{"formula": "GdSH", "sg": "P4/nmm, tetragonal", "xc": "BEEF-vdW", "largest local spin magnetic moment μ_spin [μB]": 6.758}
{"formula": "Cs3MnO4", "sg": "I-42m, tetragonal", "case": "lattice parameters set to Cs3ReO4 values", "xc": "DFT-HSE06", "largest local spin magnetic moment μ_spin [μB]": 1.800}
{"formula": "FeGaO4", "sg": "I41md, tetragonal", "xc": "DFT-r2SCAN", "largest local spin magnetic moment μ_spin [μB]": 2.293}
{"formula": "YbRuO3", "sg": "Pnma, orthorhombic", "xc": "DFT-r2SCAN", "largest local spin magnetic moment μ_spin [μB]": 0.786}
{"formula": "CoCd", "sg": "P6/mmm", "case": "spins up-up-down", "xc": "BLYP", "largest local spin magnetic moment μ_spin [μB]": 1.108, "total energy relative to the calculation initialised with parallel magnetic moments [meV per Co atom]": 170.5}
{"formula": "Mn2CrGeS6", "sg": "R3, rhombohedral", "case": "+4.5% [0001] uniaxial strain, lateral dimensions fixed", "xc": "HISS", "largest local spin magnetic moment μ_spin [μB]": 4.006}
{"formula": "NpOSe", "sg": "P4/nmm, tetragonal", "case": "+2.4% [100] uniaxial strain, lateral dimensions fixed", "xc": "TASK", "largest local spin magnetic moment μ_spin [μB]": 3.382}
{"formula": "defect chalcopyrite cobalt thiogallate", "case": "uud state", "xc": "DFT-HSE06", "largest local spin magnetic moment μ_spin [μB]": 2.473}
{"formula": "CrPt2In", "sg": "P4/mmm, tetragonal", "case": "+1.2% isotropic strain within the (001) plane", "xc": "DFT-r2SCAN", "largest local spin magnetic moment μ_spin [μB]": 3.806, "ΔE vs. the undeformed cell [meV atom⁻¹]": 2.415, "average in-plane stress (σxx + σyy)/2 (tensile > 0) [GPa]": 1.796}
{"formula": "RbCrS2O8", "sg": "P-3, trigonal", "case": "lattice parameters set to KCrS2O8 values", "xc": "PBEsol+U+SOC", "largest local spin magnetic moment μ_spin [μB]": 2.927, "largest magnitude of the atomic orbital moment μL [μB]": 0.037}
{"formula": "NiC2N2SeS", "sg": "Cm, monoclinic", "case": "uud state", "xc": "DFT-HSE06", "largest local spin magnetic moment μ_spin [μB]": 1.535}
{"formula": "Cd2FeHgTe4", "sg": "Pmm2, orthorhombic", "case": "uniaxial [010] strain of +2.25%", "xc": "BEEF-vdW", "largest local spin magnetic moment μ_spin [μB]": 3.234}
{"formula": "PrSCl", "sg": "P4/nmm, tetragonal", "case": "sheared by +2.4% between the [110] and [001] axes", "xc": "TASK", "largest local spin magnetic moment μ_spin [μB]": 1.880}
{"formula": "Sr2CaRuO6", "sg": "I4/m, tetragonal", "case": "-2.4% isotropic strain within the (001) plane", "xc": "HSE12s", "largest local spin magnetic moment μ_spin [μB]": 1.224, "ΔE vs. the undeformed cell [meV atom⁻¹]": 12.09, "average in-plane stress (σxx + σyy)/2 (tensile > 0) [GPa]": -6.306}
{"formula": "Sr2CrTaO6", "sg": "Fm-3m, cubic", "case": "opposite spins on successive (001) layers", "xc": "DFT-r2SCAN", "largest local spin magnetic moment μ_spin [μB]": 2.745, "energy relative to the FM-initialized state [meV per Cr atom]": -29.29}
{"formula": "potassium manganese chloride", "sg": "Pm-3m, cubic", "case": "under biaxial strain of -3% in the (111) plane, other dimensions fixed", "xc": "HISS", "largest local spin magnetic moment μ_spin [μB]": 4.563, "ΔE vs. the undeformed cell [meV atom⁻¹]": 12.83, "average in-plane stress (σxx + σyy)/2 (tensile > 0) [GPa]": -2.869, "observed": "unstrained KMnCl3 (orthorhombic, Pnma): ordered moment = 3.78 μB (for Mn, 1.4 K)"}
{"formula": "Mg2MnN3", "sg": "P-1, triclinic", "xc": "BEEF-vdW", "largest local spin magnetic moment μ_spin [μB]": 1.077}
{"formula": "HoSCl", "sg": "Pmmn, orthorhombic", "case": "at a pressure of 8 GPa", "xc": "rev-vdW-DF2+SOC", "largest local spin magnetic moment μ_spin [μB]": 3.628, "largest magnitude of the atomic orbital moment μL [μB]": 3.034}
{"formula": "NaCl-type cobalt mononitride", "xc": "HSE12s", "largest local spin magnetic moment μ_spin [μB]": 0.000}
{"formula": "OsTlBr6", "sg": "R-3m, rhombohedral", "case": "uniaxial [11-20] strain of -1.5%", "xc": "DFT-HSE06", "largest local spin magnetic moment μ_spin [μB]": 2.117}
{"formula": "manganese carbonate", "sg": "P2/c, monoclinic", "case": "uud state", "xc": "DFT (LDA)", "largest local spin magnetic moment μ_spin [μB]": 4.084, "energy difference ΔE with respect to the FM-initialised solution [meV per Mn atom]": -26.05, "observed": "MnCO3 (calcite, R-3c): ordered moment = 5 μB (for Mn)"}
{"formula": "RuAg2Cu3", "sg": "P3m1, trigonal", "case": "under biaxial strain of +2.4% in the (0001) plane, other dimensions fixed", "xc": "DFT-r2SCAN", "remark": "doubtful", "largest local spin magnetic moment μ_spin [μB]": 1.105}
{"formula": "CaTiCl5", "sg": "C2/c", "xc": "r2SCAN+D3(BJ)", "largest local spin magnetic moment μ_spin [μB]": 0.863}
{"formula": "ZrCuAl", "sg": "Imma, orthorhombic", "xc": "v2-sregTM", "remark": "doubtful: a missing or small moment may come from starting with too little spin, or none", "largest local spin magnetic moment μ_spin [μB]": 0.002}
{"formula": "KNp2Te6", "sg": "Immm, orthorhombic", "xc": "HISS", "largest local spin magnetic moment μ_spin [μB]": 3.096}
{"formula": "Hg2MnPN4", "sg": "Fmm2, orthorhombic", "xc": "DFT (LDA)", "largest local spin magnetic moment μ_spin [μB]": 3.320}
{"formula": "HfVSnS6", "sg": "P3m1, trigonal", "case": "FM ordering", "xc": "r2SCAN+D3(BJ)", "largest local spin magnetic moment μ_spin [μB]": 1.334}
{"formula": "MnHfF6", "sg": "R-3, rhombohedral", "xc": "DFT (LDA)", "largest local spin magnetic moment μ_spin [μB]": 4.550}
{"formula": "manganese sulfate", "sg": "Cmcm, orthorhombic", "case": "sheared by +1.5% between the [010] and [100] axes", "xc": "LDA+U", "largest local spin magnetic moment μ_spin [μB]": 4.645, "observed": "unstrained MnSO4 (Cmcm): ordered moment = 4.8 μB (for Mn, 4.2 K, neutron powder diffraction)"}
{"formula": "TiTaO4", "sg": "P21212", "xc": "DFT-HSE06", "largest local spin magnetic moment μ_spin [μB]": 0.860}
{"formula": "BaNiO2", "sg": "P3121", "case": "spins parallel", "xc": "PBEsol+U", "largest local spin magnetic moment μ_spin [μB]": 1.692}
{"formula": "GdCN2F", "sg": "Cmcm, orthorhombic", "case": "lattice parameters set to LaCN2F values", "xc": "MS1", "largest local spin magnetic moment μ_spin [μB]": 6.828}